| Compound | Symmetry | System | observed | Theory | Remark | Result |
|---|---|---|---|---|---|---|
| SiGe | Ama2 | +1.6% uniaxial strain along [100], other dimensions held | - | r2SCAN | - | average nearest-neighbor distance 2.387 Å; minimum first-shell distance around Si 2.370 Å; longest Si–neighbour distance in the first coordination sphere 2.426 Å |
| As₂Te₃ | - | 2D form, uniaxial strain εxx = +0.75%, x ∥ shortest lattice vector | - | PBEsol | - | IP 4.78 eV |
| monoclinic PtPd₃SiGe₃ | Pm | - | - | LDA | doubtful: it includes the strain energy of another functional's geometry | heat of formation -0.54 eV/atom |
| monoclinic ZnHfO₃ | Cm | - | - | HSE06 | - | calculated electronic band gap 4.44 eV |
| tetragonal YNbO₄ | P-4m2 | at p = 6 GPa | - | PBEsol | doubtful | directionally averaged hole effective mass (harmonic mean) 1.327 m₀ |
| trigonal MgTl₂C₂ | P-3m1 | - | - | revPBE+D3(BJ) | - | electronic density of states near the Fermi level (within about 0.2 eV) 0.328 states/eV per atom |
| trigonal Al₂NCl | P3m1 | at p = 8 GPa | - | r2SCAN | doubtful | electronic density of states near the Fermi level (within about 0.4 eV) 0.148 states/eV per atom |
| trigonal Sc₂InN₃ | P-3m1 | - | - | PBE | - | heat of formation -1.15 eV/atom |
| trigonal Ge₂Sb₂Te₅ | - | [11-20] axis strained uniaxially by -1% | unstrained Ge2Sb2Te5 (hexagonal, P-3m1): optical gap 0.5 eV | HSE06@PBE | - | calculated electronic band gap 0.40 eV |
| Ga4S3Se3 | P2/m | - | - | vdW-DF | - | volume 23.5 A^3/atom |
| trigonal Cd₂Zn₂S₃Se | P3m1 | - | - | r2SCAN+rVV10 | - | directionally averaged hole effective mass (harmonic mean) 0.455 m₀ |
| monoclinic GaAl₆NAs₆ | Cm | - | - | GFN1-xTB (tight binding) | without LO-TO splitting | highest optical phonon frequency at Γ 495 cm-1 |
| tetragonal FeCo₂ | I4/mmm | - | - | PW91 | - | magnetic moment 1.91 Bohr magnetons per atom |
| stannite Cu2ZnGeS4 | I-42m | - | - | r2SCAN | - | volume 18.5 A^3/atom |
| Li2MnV3O8 | R-3m | at 2 GPa | - | PBE | - | magnetic moment 0.53 Bohr magnetons per atom |
| cubic BeCo₂Ge | Fm-3m | - | - | MACE-MPA-0 (machine-learned potential) | - | heat of formation -0.31 eV/atom |
| Mn3PtN | R-3m | +3% biaxial strain in the (10-10) plane | - | PBEsol | - | magnetic moment 0.00 Bohr magnetons per atom |
| rhombohedral AlGaO₃ | R3c | - | AlGaO3 (alloy, R-3c): band gap 6.45 eV (film, XPS energy-loss onset) | r2SCANh | - | calculated electronic band gap 5.63 eV |
| monoclinic VPtSe₄ | P2/m | - | - | LDA | - | magnetic moment 0.20 Bohr magnetons per atom |
| orthorhombic Au₃Pb | Pmmn | - | - | PET-MAD-S 1.6 (machine-learned potential) | - | heat of formation -0.01 eV/atom |
| CsNbO3 | Amm2 | - | - | PBEsol | - | wavenumber of the lowest-lying optical phonon at the Brillouin zone centre (negative if imaginary) 101.1 cm-1; direction-averaged optical dielectric constant 3.932; direction-averaged n(0) 1.983 |
| CdHgS2 | P3m1 | -1% uniaxial strain along [11-20] | - | PBEsol | doubtful: the gap is so narrow that the bands may be crossed or inverted | calculated electronic band gap 0.05 eV |
| trigonal PdNi₂ | P-3m1 | - | - | r2SCAN | - | magnetic moment 0.64 Bohr magnetons per atom |
| trigonal Hf₂ZrS₅Se | P3m1 | - | - | PBE+D3(BJ) | - | a 3.632 Å; cell length c 17.39 Å; density ρ 5.746 g/cm³; average nearest-neighbor distance 2.560 Å |
| cubic In₂Cu | Fm-3m | - | - | PET-OMat-S (machine-learned potential) | without LO-TO splitting | highest optical phonon frequency at Γ 139 cm-1 |
| MnP-type FeAs | Pnma | - | volume 13.81 Å³/atom (diffraction) | PET-OMat-S (machine-learned potential) | - | volume 13.4 A^3/atom |
| Na2GeO3 | Cmc21 | +2.25% biaxial strain in the (001) plane, other dimensions held | - | HSE06@PBE | - | calculated electronic band gap 4.67 eV |
| ScInAlN3 | P-3m1 | - | - | PET-OMAD-S (machine-learned potential) | - | GH 136.7 GPa; polycrystalline Young's modulus (Hill) 334.3 GPa; C11 405.0 GPa; C12 120.5 GPa; C13 80.01 GPa; C33 439.6 GPa |
| WVS2Se2 | P3m1 | - | - | PBE+D3(BJ) | - | a 3.215 Å; cell length c 12.19 Å; density ρ 6.956 g/cm³; average nearest-neighbor distance 2.418 Å; minimum first-shell distance around Se 2.485 Å; longest Se–neighbour distance in the first coordination sphere 2.533 Å |
| MoMn | R-3m | - | - | PBEsol | not the ground state; doubtful | magnetic moment 0.29 Bohr magnetons per atom |
| orthorhombic TiHf₂NbO₈ | Cmm2 | - | - | WC | - | magnetic moment 0.08 Bohr magnetons per atom |
| orthorhombic TiSnSi₂O₈ | Pmmm | - | - | PBEsol | - | conduction-band effective mass 0.82 m₀ |